First-principles data

cubic PtCu₃ (Pm3̄m, No. 221)
functional: r²SCAN
density: 12.81 g/cm³
energy above competing phases: -33 meV/atom
cohesive energy: 4.50 eV/atom
states at Fermi level: 0.39 per eV per atom

rhombohedral BiFeO₃
functional: r²SCAN
largest atomic moment: 3.75 μB
magnetisation: 0.00 T
lead of parallel spins over the best other order: -280.2 meV per magnetic atom
experiment: ordered moment 3.9 μB (for Fe, give or take 0.2, including the spin that spreads onto neighbouring oxygen, at 5 K, by inelastic neutron scattering, on a single crystal); BiFeO3 (rhombohedral, R3c): saturation magnetisation 0.00616 T (film, weak ferromagnetism, from M-H loop)